magnesium zinc oxide (MgZnO₂) (P-6m2, #187) by PET-OMAD-S (machine-learned potential) → lowest Γ-point phonon frequency excluding acoustic modes (imaginary reported as negative) 194.3 1/cm
In₃GaSe₃S, two-dimensional (2D) nanosheet, both in-plane lattice constants changed by +1.2% by revPBE+D3(BJ) → electron effective mass m* 0.19 m0
SrB₆ (strontium boride) (Pm-3m, #221), -2.4% strain applied along the [110] axis by DFT (PBEsol) → strain energy E_s 4.254 meV per atom, uniaxial stress (tension positive) -5.397 GPa
vanadium silicide (VSi) (Pnma, #62) by DFT (PBE) → atomic volume 13.3 Å^3/atom
silver chromium tungsten sulfide (AgCrWS₄) (P2/m, #10) by DFT (PBE) → heat of formation -0.43 eV/atom
WReS2Se2 (P-6m2), +1.6% biaxial strain in the (11-20) plane, other dimensions held by PBE+D3(BJ) → average nearest-neighbor distance 2.474 Å, min. W–1NN distance 2.413 Å, longest W–neighbour distance in the first coordination sphere 2.423 Å
Pb₂Si₆C₅Ge₃ (P3m1, #156) by GFN1-xTB (tight binding) → atomic volume 16.7 Å^3/atom
baddeleyite-type TiO2 (P21/c), +1% biaxial strain in the (100) plane by DFT (PBEsol) → strain energy E_s 2.286 meV per atom, average in-plane stress (σ_xx + σ_yy)/2 (tensile > 0) 4.125 GPa
hafnium vanadium nitride (HfVN₂) (P4/mmm, #123) by DFT (PBEsol) → DOS within ~0.2 eV of E_F 0.717 states/eV per atom, average Fermi velocity 4.262 10⁵ m/s, spin polarization around the Fermi energy 34.66 %, highest spin moment of any atom 0.764 μB
W3MoSe8 (Pmm2), +3% uniaxial strain along [010], other dimensions held by PBE+D3(BJ) → average nearest-neighbor distance 2.536 Å, min. W–1NN distance 2.533 Å, longest W–neighbour distance in the first coordination sphere 2.539 Å
Zn₂SSe (P3m1, #156) by GW (G0W0@PBEsol) → theoretical band gap E_g 2.51 eV
Al₂AsSb (R3m, #160) by GLLB-SC → theoretical band gap E_g 1.16 eV
bcc elemental iron, at p = 6 GPa by DFT (PBE) → net magnetic moment μ 2.20 Bohr magnetons per atom; vs lab value: Fe (Im-3m) at ambient pressure: saturation moment per atom = 2.22 μB (ground state)
MgHgZn2S4 (P3m1), +1.2% biaxial strain in the (0001) plane by PET-OMat-S (machine-learned potential) → atomic volume 22.9 Å^3/atom
cadmium tin oxide (CdSn₃O₄), two-dimensional (2D) nanosheet by HSE06@PBE → theoretical minimum direct band gap 2.614 eV
SrTaNO₂ (Pmc2₁, #26) by HSE06+D3(BJ) → theoretical minimum direct band gap 2.237 eV; vs lab value: SrTaNO2 (perovskite, I4/mcm): optical gap = 2.1 eV (powder, from absorption onset wavelength, diffuse reflectance)
CsCl-type AlRu by DFT (PBE) → heat of formation -0.62 eV/atom; vs lab value: formation enthalpy = -124 kJ/mol (give or take 0.017, by direct synthesis calorimetry)
zirconium aluminum indium nitride (Zr₄AlInN₂) (P-6m2, #187) by DFT-LDA → heat of formation -1.39 eV/atom
CsKH₂F₄ (I422, #97) by DFT (PBEsol) → cell length a 5.925 Å, cell parameter along the c axis 7.322 Å, density 3.230 g/cm3, average nearest-neighbor distance 1.596 Å, min. Cs–1NN distance 2.939 Å, longest Cs–neighbour distance in the first coordination sphere 2.939 Å
intermetallic PdNi₂Sn₂ (Pmma, #51) by DFT (PBE) → net magnetic moment μ 0.00 Bohr magnetons per atom
intermetallic Co₃Pd (Imm2, #44), -2% strain applied along the [100] axis by DFT (PBEsol) → atomic volume 11.5 Å^3/atom
copper indium gallium oxide (Cu₂InGaO₄) (P-3m1, #164) by AM05 → arithmetic mean of the Voigt and Reuss shear moduli 43.68 GPa, Hill-averaged Young's modulus 118.8 GPa, elastic constant C11 184.1 GPa, elastic constant C12 83.78 GPa, elastic constant C13 106.2 GPa
intermetallic AgCu₂Sn (P-6m2, #187) by PET-OMat-S (machine-learned potential) → atomic volume 18.3 Å^3/atom
MgSiAs₂ (magnesium silicon arsenide) (Pna2₁, #33) by PET-OMat-S (machine-learned potential) → arithmetic mean of the Voigt and Reuss shear moduli 27.55 GPa, Hill-averaged Young's modulus 71.22 GPa, Poisson's ratio ν_H in the Hill approximation 0.292, isotropic aggregate V_P 5.204 km s⁻¹, polycrystalline shear wave velocity 2.818 km s⁻¹, Θ_D (elastic) 323.7 K